Task: estimate the MS2 result for Al$_{3}$P$_{2}$As (space group No. 156).
Answer: volume 21 Å³/atom

Q: What does r²SCAN+rVV10 give for B3 MgS?
A: The volume is 22 Å³/atom.
As measured, MgS (Fm-3m) has a volume of 17.61 Å³/atom (diffraction).

Q: What does r²SCAN+D3(BJ)-ATM give for ordered Cd$_{0.5}$Zn$_{0.5}$S (space group No. 115)?
A: The volume is 22 Å³/atom.

Q: What does PBE give for MgVPCl (space group No. 123)?
A: The volume is 18 Å³/atom.

Q: What does MACE-MPA-0 (machine-learned potential) give for ordered Ge$_{0.5}$Si$_{0.5}$O$_{2}$ (space group No. 31) ((001) in-plane biaxial strain of +2.4%)?
A: The volume is 9 Å³/atom.

Task: estimate the rigid-ion Morse (force field) result for SnSiGeO$_{6}$ (space group No. 3).
Answer: volume 18 Å³/atom

Q: What does rigid-ion Morse (force field) give for ordered Sn$_{0.5}$Si$_{0.5}$O$_{2}$ (space group No. 65) ((001) in-plane biaxial strain of +1.6%)?
A: The volume is 10 Å³/atom.

Task: estimate the PBEsol result for ordered In$_{0.5}$Ga$_{1.5}$O$_{3}$ (space group No. 146) ((0001) in-plane biaxial strain of -1%).
Answer: volume 10 Å³/atom

Task: estimate the PBE result for ordered Mg$_{0.5}$Zn$_{0.5}$O (space group No. 166) ((0001) in-plane biaxial strain of -1%).
Answer: volume 10 Å³/atom

Q: What does PBEsol give for ordered Mg$_{0.5}$Cd$_{0.5}$SnO$_{3}$ (space group No. 146) ((0001) in-plane biaxial strain of +2%)?
A: The volume is 12 Å³/atom.

Task: estimate the r2SCAN result for ordered Sn$_{0.3125}$Ge$_{0.6875}$ (space group No. 156).
Answer: volume 27 Å³/atom

Q: What does PBEsol give for ordered In$_{0.5}$Ga$_{0.5}$As (space group No. 156) ((11$\bar{2}$0) in-plane biaxial strain of -0.75%)?
A: The volume is 25 Å³/atom.